Computed values

At the PBE level, K2CaTe2 (Ibam, No. 72) shows an average volume per atom of 44.0 Å³ per atom.

According to r2SCAN, Lu3O4Cl (P4/mmm, No. 123) has an average volume per atom of 16.0 Å³ per atom.

According to PBE, antiperovskite Nd3PbN has an average volume per atom of 25.6 Å³ per atom.

According to r²SCAN+U, Fe2F7 (Imma) has an average volume per atom of 13.7 Å³ per atom.

According to r2SCAN, Na4P2S6 (C2/m) has an average volume per atom of 22.7 Å³ per atom.

According to r2SCAN, Cs2NiO2 (I4/mmm, No. 139) has an average volume per atom of 26.3 Å³ per atom.

According to r2SCAN, LaCu5Ge3 (Cmcm) has an average volume per atom of 16.1 Å³ per atom.

According to r²SCAN+rVV10, BaHgSe2 (Pa-3, No. 205) has an average volume per atom of 32.6 Å³ per atom. In the lab, BaHgSe2 (Pmc21) shows a volume of 30.76 Å³/atom (153 K, diffraction).

According to r2SCAN, MnAg11O2 (P-3m1, No. 164) has an average volume per atom of 15.8 Å³ per atom.

At the r2SCAN level, Ca2LaRuO6 (Cmc21) shows an average volume per atom of 15.1 Å³ per atom.

At the PBE level, ZrCrSi (P4/nmm) shows an average volume per atom of 16.0 Å³ per atom.

At the PBE level, SrCa3Cu (Cmcm) shows an average volume per atom of 37.2 Å³ per atom.

At the r2SCAN level, TaVN (P3m1, No. 156) shows an average volume per atom of 12.0 Å³ per atom.

At the r²SCANh level, CsKCoO3 (P21/m) shows an average volume per atom of 19.9 Å³ per atom.

According to r²SCAN+rVV10, AgPbSbSe3 (Cm) has an average volume per atom of 25.6 Å³ per atom.

At the r2SCAN level, Rb2CdPb (Cmcm, No. 63) shows an average volume per atom of 43.1 Å³ per atom.

According to r²SCAN+rVV10, Gd3O2Cl5 (P21/m, No. 11) has an average volume per atom of 19.6 Å³ per atom.

At the vdW-DF3-opt2 level, Bi2AuS2Cl3 (C2/m, No. 12) shows an average volume per atom of 24.1 Å³ per atom.

At the PBE level, GdIr2 (P63/mmc, No. 194) shows an average volume per atom of 18.3 Å³ per atom. When GdIr2 (Fd-3m) is measured, the volume is 17.93 Å³/atom (diffraction).

According to r2SCAN, Cs8LaFe (P-3m1, No. 164) has an average volume per atom of 86.0 Å³ per atom.

At the r²SCANh level, RaAlSiH (P63mc, No. 186) shows an average volume per atom of 23.8 Å³ per atom.

At the r2SCAN level, LiYb2F5 (I41/a) shows an average volume per atom of 11.9 Å³ per atom.

According to r²SCAN+rVV10, NbNi5Te2 (I4/mmm, No. 139) has an average volume per atom of 16.3 Å³ per atom.

At the r²SCAN+D4 level, (C2H6O)2(Br2) (C2/m, No. 12) shows an average volume per atom of 11.5 Å³ per atom.

According to r2SCAN, Na3Fe2O6 (C2, No. 5) has an average volume per atom of 10.7 Å³ per atom.

At the r2SCAN level, L12 Fe3Ni (Pm-3m) shows an average volume per atom of 11.7 Å³ per atom.

At the r²SCAN+D4 level, Si(NH3)H3I (R3m, No. 160) shows an average volume per atom of 20.1 Å³ per atom.

At the r2SCAN level, RuGa2 (Fddd) shows an average volume per atom of 14.0 Å³ per atom.

According to r2SCAN, BaSrTc2O6 (P4/mmm) has an average volume per atom of 12.8 Å³ per atom.

According to r2SCAN, FeSO4 (I41/amd) has an average volume per atom of 10.7 Å³ per atom. As measured, FeSO4 (Pnma) has a volume of 11.81 Å³/atom (293 K, diffraction).

At the r2SCAN level, Na5ScO2F4 (P-3m1, No. 164) shows an average volume per atom of 11.8 Å³ per atom.

At the r²SCAN+rVV10 level, CsRbPt (F-43m, No. 216) shows an average volume per atom of 40.8 Å³ per atom.